zinc-blende SiGe (F-43m)
functional: DFT (PBE)
volume: 22.1 Å³/atom

MgZnO2 (P3m1), -0.75% biaxial strain in the (0001) plane
functional: DFT (PBEsol)
volume: 11.8 Å³/atom

gallium aluminum arsenide GaAlAs2 (R-3m)
functional: DFT-LDA
volume: 18.1 Å³/atom

GaAlN2 (P3m1)
functional: PET-OMat-S (machine-learned potential)
volume: 11.2 Å³/atom

zinc-blende gallium antimonide (F-43m)
functional: r2SCAN meta-GGA
volume: 28.9 Å³/atom

Heusler LiPd2Ge (Fm-3m), -2% uniaxial strain along [001]
functional: DFT (PBE)
volume: 14.1 Å³/atom

zinc-blende boron nitride
functional: DFT (PBE)
volume: 6.0 Å³/atom
expt.: volume 5.91 Å³/atom (diffraction)

NiCu (I41/amd)
functional: PET-OMat-S (machine-learned potential)
volume: 11.2 Å³/atom

CaPb3 intermetallic (Pm-3m)
functional: DFT (PBE)
volume: 30.5 Å³/atom
expt.: volume 29.25 Å³/atom (diffraction)

In3BN4 (R-3m)
functional: DFT (PBEsol)
volume: 10.8 Å³/atom

scandium yttrium nitride Sc2YN3 (I4/mmm)
functional: DFT-LDA
volume: 12.0 Å³/atom

LiPt intermetallic (P-6m2)
functional: DFT (PBEsol)
volume: 13.4 Å³/atom
expt.: volume 13.62 Å³/atom (diffraction)

CuAl intermetallic (Pm-3m)
functional: DFT (PBEsol)
volume: 12.9 Å³/atom
expt.: CuAl (C2/m): volume 14.03 Å³/atom (diffraction)

hafnium niobium boride HfNb3B8 (P6/mmm)
functional: DFT (PBEsol)
volume: 9.2 Å³/atom

nickel disilicide (Fm-3m), at 2 GPa
functional: r2SCAN meta-GGA
volume: 12.8 Å³/atom
expt.: NiSi2 (Fm-3m) at ambient pressure: volume 13.17 Å³/atom (diffraction)

Au2PdIn intermetallic (P3m1)
functional: DFT-LDA
volume: 17.1 Å³/atom